DFT results

GaInAu2Se4 (space group I-4) | DFT (PBEsol) | ΔHf: -0.3 eV per atom
AuTi2C (space group P63/mmc) | PET-OMAD-S (machine-learned potential) (remark: without LO-TO splitting) | highest-frequency Γ mode without LO–TO splitting: 651 cm-1
ordered Sc0.25Al0.75N (space group Pm), +3% equibiaxial strain in (100), other strain components zero | vdW-DF2 | E_strain: 25.29 meV/atom | ⟨σ∥⟩ (tension positive): 10.76 GPa
IrMo (space group Amm2) | PET-OMat-S (machine-learned potential) | cell volume per atom: 15 Å3/atom [expt.: IrMo (Pmma): volume = 14.64 Å³/atom (diffraction)]
MgLaPt2Zn2 (space group P-3m1) | vdW-DF2 | stiffness matrix element C33: 104.1 GPa | stiffness matrix element C44: 23.58 GPa | Poisson's ratio (Voigt–Reuss–Hill average): 0.374 | polycrystalline longitudinal sound velocity: 3.450 km s⁻¹ | polycrystalline shear wave velocity: 1.549 km s⁻¹ | Debye temperature ΘD from the average sound velocity: 187.7 K
ZnNiBaBr6 (space group P312) | hybrid DFT (HSE06) | ΔHf: -1.5 eV per atom
NaKO6At2 (space group R3) | DFT (r2SCAN) (remark: without LO-TO splitting) | highest-frequency Γ mode without LO–TO splitting: 717 cm-1
Cu2Sr2GeSi (space group P4mm) | DFT (r2SCAN) | bulk resistivity × MFP, c direction: 118.0 10⁻¹⁶ Ω m²
Pb4CdS5 (space group R-3m) | revPBE0 | cell volume per atom: 26 Å3/atom
ordered PtSe0.75S1.25 (space group Pm) | HSE06+D3(BJ) (remark: doubtful: it includes the strain energy of another functional's geometry) | ΔHf: -0.4 eV per atom
SrRa3Se4 (space group Cmmm) | PET-MAD-S 1.6 (machine-learned potential) | bulk elastic modulus: 32 GPa
ordered Mg0.4Cd0.6S (space group Cm) | DFT (r2SCAN) | frequency of the highest optical mode at Γ in the computed cell: 349.8 cm-1
CuCoLaCa (space group C2) | DFT (r2SCAN) | a-axis lattice constant: 4.014 Å | length of lattice vector b: 11.44 Å | lattice parameter c: 3.943 Å | theoretical density: 5.528 g/cm^3 | average nearest-neighbor distance: 2.696 Å | mean Ca–neighbor distance (7 nearest neighbors): 3.062 Å
8H-ZnS (space group P63mc), -3.6% biaxial strain in the (10-10) plane | DFT (r2SCAN) | cell volume per atom: 19 Å3/atom [expt.: unstrained ZnS (8-layer polytype, P63mc): volume = 19.71 Å³/atom (diffraction)]
HgZn3Se2Te2 (space group R3m), +2% uniaxial strain along [1-100] | DFT (r2SCAN) | computed bandgap energy: 0.0 eV
Ru6WNbSi4 (space group I4/mmm), external pressure of 6 GPa | hybrid DFT (HSE06) | lowest Γ-point phonon frequency excluding acoustic modes (imaginary reported as negative): -26.16 cm-1
ordered Mg0.75Cd0.25O (space group P3m1) | DFT (PBEsol) | Debye temperature ΘD from the average sound velocity: 429.2 K
Mg2Cd3Se2Te3 (space group R3m) | DFT (r2SCAN) | cell volume per atom: 32 Å3/atom
Ca2Si3GeO10 (space group P-1) | MACE-MPA-0 (machine-learned potential) | cell volume per atom: 11 Å3/atom
magnesium gallium selenide (space group P-42m) | DFT (PBEsol) | ΔHf: -0.7 eV per atom
ordered Mg0.5Zn0.5Te (space group P-4m2), SL with (m, n) = (2, 2) | DD-RSH-CAM | computed bandgap energy: 3.1 eV
V2NbS6 (space group R-3) | hybrid DFT (HSE06) | computed bandgap energy: 0.0 eV
GaCsPH (space group P3m1) | DFT (PBEsol) | stiffness matrix element C13: 21.00 GPa | stiffness matrix element C33: 49.51 GPa | stiffness matrix element C44: 27.45 GPa | Poisson's ratio (Voigt–Reuss–Hill average): 0.233 | polycrystalline longitudinal sound velocity: 4.059 km s⁻¹ | polycrystalline shear wave velocity: 2.395 km s⁻¹
Rb2MoCl4Br2 (space group I4/mmm), on the lattice of Cs2MoCl4Br2 | PET-OMat-S (machine-learned potential) (remark: without LO-TO splitting) | highest-frequency Γ mode without LO–TO splitting: 295 cm-1